DFT results

| crystal | space group | case | theory | result | measured |
|---|---|---|---|---|---|
| GeNH<sub>6</sub>F | R3m | - | TASK | electron band mass 0.59 m₀ | - |
| intermetallic Cu<sub>8</sub>In<sub>3</sub>Sn | R3m | - | r2SCAN | density of electronic states g(E) within roughly 0.4 eV on either side of the Fermi level 0.219 states/eV per atom | - |
| InSiP | R3m | - | r2SCAN | hole effective mass (harmonic mean over directions) 0.238 m₀; G<sub>Hill</sub> 42.46 GPa; modulus of elasticity (Hill average) 107.0 GPa; elastic stiffness constant C<sub>11</sub> 132.2 GPa; elastic stiffness constant C<sub>12</sub> 46.57 GPa | - |
| CeIrGe<sub>3</sub> (cerium iridium germanide) | I4mm | - | HISS | density of electronic states g(E) within roughly 0.2 eV on either side of the Fermi level 0.204 states/eV per atom; spin polarization near the Fermi level -3.36 %; maximum spin magnetic moment on a single atom 0.993 μ_B | ordered moment 0.62 μB (for Ce, 1.5 K, powder neutron diffraction) |
| AgHg<sub>2</sub>GaTe<sub>4</sub> (silver mercury gallium telluride) | I-4 | - | r2SCAN | elastic stiffness constant C<sub>44</sub> 21.51 GPa; polycrystalline Poisson's ratio ν (Hill average) 0.340; longitudinal acoustic velocity (polycrystalline average) 3.049 km s⁻¹; transverse elastic wave velocity in the polycrystal 1.501 km s⁻¹; elastic Debye temperature θ<sub>D</sub> 156.5 K | - |
| Sc<sub>2</sub>TlSe (scandium thallium selenide) | R3m | - | MS1 | density of electronic states g(E) within roughly 0.2 eV on either side of the Fermi level 0.620 states/eV per atom; Fermi velocity averaged over the Fermi surface 3.625 10⁵ m/s | - |
| intermetallic TiAgPtAl | I-4m2 | - | r2SCAN | theoretical density 10.04 g cm⁻³; average nearest-neighbor distance 2.727 Å; unit-cell parameter a 4.454 Å; c 6.298 Å; avg. NN distance at the Ag site (12 neighbors) 2.868 Å | - |
| Ag<sub>5</sub>Te<sub>2</sub>Se | C2/c | biaxially strained by +1.2% in the (001) plane | r2SCAN | unit-cell parameter a 4.693 Å; b-axis length 13.86 Å; c 13.10 Å; theoretical density 6.810 g cm⁻³; average nearest-neighbor distance 2.660 Å; distance from tellurium to the closest atom in its first coordination shell 2.740 Å | - |